## Cd2SnO4 [Pbam]
LAK results
a-axis lattice constant: 5.643 Å
b: 10.091 Å
lattice constant c: 3.237 Å
experiment: a = 5.546, b = 9.888, c = 3.193 Å (diffraction, on the paper's own axes)

## empressite (AgTe)
BEEF-vdW results
a-axis lattice constant: 20.576 Å
b: 9.040 Å
lattice constant c: 4.895 Å
experiment: a = 20.1, b = 8.882, c = 4.614 Å (diffraction, on the paper's own axes)

## orthorhombic caesium hydroxide [Cmc2_1, No. 36]
HSE06+D3 results
theoretical electronic band gap: 5.5 eV

## orthorhombic Ba2InSe5Y [Cmc2_1, No. 36]
r²SCANh results
theoretical minimum direct band gap: 2.20 eV
experiment: band gap 2.31 eV (powder, diffuse reflectance)